[PBE] KInP2S7 [C2]: computed minimum direct band gap = 2.148 eV
[HSE06@PBE] Cs2SnAs2 [Ibam, no. 72]: computed minimum direct band gap = 1.790 eV
[PBE0@PBE] Zn2Cd4SeTe5 [Pmm2], +0.8% biaxial strain in the (010) plane: computed minimum direct band gap = 2.031 eV
[LDA] CdZn3S3Se [R3m, no. 160]: computed minimum direct band gap = 1.304 eV
[HSE06@PBE] PbZnSnSe4 [I-4], +2% uniaxial strain along [001]: computed minimum direct band gap = 1.801 eV
[HSE06] MoTeSe, two-dimensional (2D) nanosheet: computed minimum direct band gap = 1.656 eV
[PBE] antifluorite beryllium carbide, ε_[111] = -2.25%, uniaxial: computed minimum direct band gap = 3.919 eV
[BLYP] YBi2O4Cl [P4/mmm, no. 123], under biaxial strain of +2.25% in the (110) plane: computed minimum direct band gap = 1.781 eV
[r²SCAN] rock-salt PbTe [Fm-3m], +2.4% uniaxial strain along [001]: computed minimum direct band gap = 1.097 eV; vs expt.: unstrained PbTe (rocksalt, Fm-3m): smallest direct gap = 0.32 eV (300 K, direct)
[PBEsol] Cs2KAlI6 [Fm-3m, no. 225]: computed minimum direct band gap = 1.794 eV
[PW91] stannite silver zinc tin sulfide: computed minimum direct band gap = 0.268 eV
[r²SCANh] Na2LiScF6 [Fm-3m, no. 225]: computed minimum direct band gap = 8.132 eV
[HSE06@PBE] Ba2ZrSnO6 [Fm-3m]: computed minimum direct band gap = 6.118 eV; vs expt.: BaZr0.5Sn0.5O3 (alloy, Pm-3m): band gap = 4.2 eV (UV-vis diffuse reflectance at room temperature)
[HSE06@PBE] KSrHfBiO6 [F-43m, no. 216], under biaxial strain of +0.75% in the (001) plane: computed minimum direct band gap = 3.272 eV
[PBE] HfZr2SiO8 [I-4, no. 82]: computed minimum direct band gap = 4.157 eV
[GW (G₀W₀@PBE)] half-Heusler titanium cobalt antimonide [F-43m, no. 216], at p = 6 GPa: computed minimum direct band gap = 2.144 eV